DFT results

## RuNiSi4 (R-3m), at 7.5 GPa
PBE results
calculated Eg: 0.00 eV

## TiW2NbO8 (P2/m, no. 10), biaxial ε∥ = +1%, (010) plane
PBEsol results
calculated Eg: 0.00 eV

## 3R-copper indium oxide, biaxial ε∥ = -1.6%, (10-10) plane
PBE results
calculated Eg: 0.36 eV

## ScInY2O6 (R3, no. 146), biaxial ε∥ = -1%, (10-10) plane
PBEsol results
calculated Eg: 3.82 eV

## ZrIr4Zn (F-43m, no. 216), 3 GPa
LDA results
calculated Eg: 0.00 eV

## InGaAl2O6 (R3, no. 146), under uniaxial strain of -1.5% in the [11-20] direction
HSE06@PBE results
calculated Eg: 4.81 eV

## SrPbTi2O6 (Pmm2, no. 25)
rSCAN results
calculated Eg: 2.58 eV
measured: Pb0.5Sr0.5TiO3 (alloy): optical gap 3.55 eV (film)

## SnReS4 (P3m1, no. 156), 1.5 GPa
rev-vdW-DF2 results
calculated Eg: 0.00 eV

## Ti4Fe2O (C2/m), +1% biaxial strain in the (001) plane
PBE results
remark: doubtful
calculated Eg: 0.00 eV

## BaPd2As2 (C2/m, no. 12), in the BaNi2As2 lattice
LDA results
calculated Eg: 0.00 eV
measured: unstrained BaPd2As2 (P4/mmm): band gap 0 eV (a metal, no gap)

## Cd2InGa3O8 (R-3m, no. 166), under biaxial strain of +2.4% in the (0001) plane, other dimensions fixed
r²SCAN+D3(BJ) results
calculated Eg: 1.70 eV

## rock salt scandium mononitride (Fm-3m, no. 225)
PBE0 results
calculated Eg: 1.61 eV
measured: band gap 0.9 eV

## ZrCl3 (P63/mcm), -2.4% biaxial strain in the (10-10) plane
rev-vdW-DF2 results
calculated Eg: 0.00 eV

## Mg4SSeTe2 (Pm), at 1.5 GPa
LDA results
calculated Eg: 1.98 eV

## PbFCl-type calcium hydride bromide, biaxial ε∥ = +2%, (001) plane
GW (G₀W₀@PBE) results
calculated Eg: 5.99 eV

## VTiCN (P4/mmm, no. 123), under uniaxial strain of -2% in the [001] direction
r²SCAN results
calculated Eg: 0.00 eV